Simulation summary

Within PBEsol, MgAl2SeS3 [#8] is found to have a polycrystalline shear wave velocity of 2.811 km s⁻¹ and a Debye temperature from elastic wave velocities of 332.0 K.
AlB2N3 [#156] was studied in HSE06+BSE, where its n at 589 nm including e–h interaction equals 2.206.
Within PBEsol, ordered W1.5Mo0.5CSi [#156] is found to have a lowest zone-center optical phonon frequency (negative if imaginary) of 64.48 1/cm.
Within r2SCAN, Li2AgPS4 [#121] is found to have a cell volume per atom of 19.9 Å³/atom.
Within HSE06, CoAlRuCu [#139] is found to have a computed band gap of 0.00 eV.
Experimentally, GaAl2N3 (alloy, P63mc) has a band gap of 4.87 eV (film, optical transmittance and reflectance). GaAl2N3 [#156] (-2% axial strain in the [0001] direction) was studied in GLLB-SC, where its computed band gap equals 5.04 eV.
Within WC, RbLiHgF6 [#149] (remark: without LO-TO splitting) is found to have a top zone-centre optical mode of 431 1/cm.
Within HISS+SOC, Au2PtIn [#139] is found to have a computed band gap of 0.00 eV.